crystal & symmetry & system & theory & V/N [Å3/atom] & lab value \\
\hline
Sc2Ga3 & Immm & - & PET-MAD-S 1.6 (machine-learned potential) & 18.6 & - \\
thortveitite-type scandium pyrogermanate & C2/m & at p = 9 GPa & LDA & 11.4 & - \\
COSe & R3m & +1.5% biaxial strain in the (10-10) plane & SevenNet-l3i5+D3(BJ) (machine-learned potential) & 26.9 & - \\
In4NPSb2 & R3m & - & PET-MAD-S 1.6 (machine-learned potential) & 27.2 & - \\
SrCaPb2Se4 & Imma & - & MACE-MPA-0 (machine-learned potential) & 29.8 & - \\
VTa8 & I4/mmm & - & vdW-DF2 & 18.6 & - \\
V3Nb7 & C2/m & - & GGA-PBEsol & 16.2 & - \\
Sc6AsP2Sb3 & C2/m & -0.5% biaxial strain in the (010) plane & HSE & 21.9 & - \\
Sc5Co4Si & P4/mmm & - & GGA-PBEsol & 15.1 & - \\
Mg2GaAl3O8 & R3m & - & SevenNet-l3i5 (machine-learned potential) & 9.9 & - \\
C5H10N2Se2 & C2/c & - & HSE06+D3 & 10.0 & - \\
TaNb4N5 & R-3m & - & MACE-MPA-0 (machine-learned potential) & 11.0 & - \\
Sr2LuBiO6 & C2/m & under biaxial strain of -1.6% in the (010) plane & PET-OMat-S (machine-learned potential) & 14.7 & - \\
K2AuAgTe2 & C2/m & - & PBEsol+D3(BJ) & 33.0 & - \\
BeCd2HgS4 & I-42m & - & HSE & 22.2 & - \\
marcasite-type NiSe2 & Pnnm & - & r²SCAN+SOC & 17.9 & NiSe2 (Pa-3): volume 17.67 Å³/atom (diffraction) \\
VRhCoIr & Pmmm & under biaxial strain of +1.6% in the (001) plane & r²SCAN & 12.9 & - \\
Mg5Zn & Amm2 & under biaxial strain of +3% in the (100) plane & GGA-PBEsol & 21.6 & - \\
CoPt3Al12 & P4/mmm & under biaxial strain of -0.75% in the (001) plane & GGA-PBEsol & 14.3 & - \\
HfZr2VN4 & Cm & -0.75% axial strain in the [100] direction & GGA-PBEsol & 10.9 & - \\
SnPb4Se5 & R-3m & -2.4% uniaxial strain along [1-100] & GGA-PBEsol & 27.7 & - \\
ScSeS & P-1 & - & HSE & 21.4 & - \\
CaYAg2Sn2 & P-3m1 & - & HSE & 24.7 & - \\
Bi2Si2O7 & Fd-3m & - & optB88-vdW & 11.2 & - \\
CsAgAu2Se2 & C2/m & C2/m order with 67% unlike pairs & HSE & 34.9 & - \\
Ge7C & P-43m & - & GGA-PBEsol & 19.8 & - \\
Sr3Au6Zn3AlGa2 & F222 & under biaxial strain of -1.5% in the (010) plane & PET-OMAD-S (machine-learned potential) & 20.7 & - \\
CdZn7O8 & P3m1 & under biaxial strain of -2% in the (11-20) plane & HSE & 12.3 & - \\
Pt5SSe4Te5 & P3m1 & - & rev-vdW-DF2 & 22.3 & - \\
L12 NbCo3 & Pm-3m & -0.8% axial strain in the [001] direction & GGA-PBEsol & 11.5 & - \\
MgLaFe & C2/m & at p = 2 GPa & PET-OMAD-S (machine-learned potential) & 21.9 & - \\
sigma-Ta2Al & P42/mnm & +0.5% axial strain in the [100] direction & GGA-PBEsol & 16.8 & - \\